Calculated properties

Within LDA, In₄SrP₂ in R3̄m (in the Li₄SrP₂ lattice) is found to have an average DOS within approximately ±0.2 eV of the Fermi level of 0.660 states/eV per atom.
A nanosheet of Bi₂SeTe₂ (uniaxially strained in-plane by -2%, normal to a shortest lattice vector) was studied in PBE, where its average nearest-neighbor distance equals 3.028 angstrom, its out-of-plane distance between the outermost atoms equals 7.492 angstrom, its minimum distance from Bi to its nearest neighbors equals 2.881 angstrom, its maximum first-shell bond length around bismuth equals 3.275 angstrom and its in-plane transverse strain equals 0.601 %.
AlGe2TaO6 in P4/mmm (at 20 GPa) was studied in PBEsol, where its volume change equals -8.040 %.
Within MACE-MPA-0 (machine-learned potential), HfTa2NbO8 in Imm2 (-3% uniaxial strain along [010]) is found to have a cell volume per atom of 12.2 Å³ per atom.
HfSnNbSe6 in P3m1 was studied in rev-vdW-DF2, where its cell volume per atom equals 24.2 Å³ per atom.
In experiments on CoTe2 (Pnnm), the formation enthalpy is -19.5 kcal/mol (measured at 603-723 K, corrected to 298 K with estimated heat capacity change, emf cell). orthorhombic CoTe₂ in Pnnm was studied in SevenNet-l3i5 (machine-learned potential) (remark: doubtful: it includes the strain energy of another functional's geometry), where its enthalpy of formation equals -0.21 eV/atom.
Measurements on unstrained WO3 (P21/c) find a volume of 13.22 Å³/atom (diffraction). cubic WO₃ (-1% [110] uniaxial strain) was studied in vdW-DF-C09, where its cell volume per atom equals 13.8 Å³ per atom.
Within PW91, zinc-blende GaSb in F-43m (+4.5% biaxial strain in the (001) plane, other dimensions held) is found to have an energy relative to the unstrained structure of 34.25 meV atom⁻¹ and a mean in-plane stress σ∥ (positive = tensile) of 3.846 GPa.